First-principles data

Task: estimate the r2SCAN result for Zr6Al2GaN3 (C2/m).
Answer: mean atomic volume 16 Å3/atom

Task: estimate the rVV10 result for a P atom occupying an O lattice site (2-fold site) in CuSiO3 (#51) (1 of 18 replaced) (remark: not the ground state; doubtful: the moment doesn't fit the electron count, so bands are partly filled on this k-mesh).
Answer: net μ_spin per cell 6.171 Bohr magnetons and largest local spin magnetic moment μ_spin 0.659 Bohr magnetons

Q: What does BLYP give for a (001)-oriented surface of Ba2Cu4Zn5 intermetallic (#12) (slab thickness = 6.2 Å) (remark: doubtful)?
A: The electronic density of states near the Fermi level (within about 0.2 eV) is 0.630 states/eV per atom.

Task: estimate the PET-MAD-S 1.6+D3(BJ) (machine-learned potential) result for gamma-H4NI.
Answer: C44 11.52 GPa and Poisson's ratio (Voigt–Reuss–Hill average) 0.285

Task: estimate the r2SCAN+SOC result for a (101)-oriented surface of Cs2PoCl2Br4 (#139) (slab thickness = 12.5 Å).
Answer: CBM depth below vacuum 4.2 eV

Q: What does r2SCAN give for a neutral Ni vacancy (site 2 of 2) in Ni2CuIn intermetallic (#119) (calculated in a cell of 32 atoms)?
A: The electronic density of states near the Fermi level (within about 0.4 eV) is 0.690 states/eV per atom.

Q: What does PET-MAD-S 1.6 (machine-learned potential) give for a (10-10)-oriented surface of zirconium palladium antimonide (ZrPd2Sb) (#194) (slab thickness = 7.7 Å)?
A: The surface energy γ is 1.4 J/m2.

As measured, undoped AgGaO2 (α, delafossite, R-3m) has a band gap of 2.38 eV.
Task: estimate the GW (G₀W₀@r2SCAN) result for a Fe atom occupying a Ga lattice site in α-AgGaO2 (#166) (1 of 13 replaced).
Answer: calculated widest band gap in the vicinity of the Fermi level 2.033 eV and calculated gap between the highest occupied and lowest unoccupied levels 2.033 eV

Task: estimate the GAM result for a neutral Pd vacancy (site 2 of 4) in Ba2Pd3As3 (Immm) (32-atom cell, from the pure elements) (remark: doubtful: it includes the strain energy of another functional's geometry).
Answer: defect formation enthalpy ΔHf 0.9 eV

Q: What does HSE06 give for a (10-10)-oriented surface of YbZnSn intermetallic (#186) (slab thickness = 11.9 Å) (remark: doubtful)?
A: The electronic density of states near the Fermi level (within about 0.2 eV) is 0.402 states/eV per atom.

Experiment gives LaLuO3 (Pnma) an optical gap of 5.6 eV (at an unstated temperature, on a single crystal).
Q: What does HSE06@PBE give for lanthanum lutetium oxide (LaLuO3) (#156)?
A: The calculated lowest direct bandgap is 6.099 eV.

Task: estimate the HSE06 result for the (100) surface of Ga2BN3 (Imm2) (5.9 Å film).
Answer: calculated lowest direct bandgap 3.491 eV

Q: What does HSE06 give for bismuth yttrium indium oxide (Bi4YIn3O12) (#1)?
A: The calculated energy band gap is 4.2 eV.

Q: What does HSE06 give for TaFe4Al3 intermetallic (#123)?
A: The magnetic moment per atom is 0.9 μB per atom.

Task: estimate the HSE06 result for a (010)-oriented surface of CsI2Br (#62) (slab thickness = 13.1 Å).
Answer: calculated lowest direct bandgap 2.998 eV

Q: What does PBEsol give for a neutral Pt-on-Ti antisite (10-fold site) in titanium platinum nickel silicide (Ti2PtNiSi2) (#160) (pure-element reservoirs, 24-atom supercell)?
A: The defect formation enthalpy ΔHf is 3.5 eV.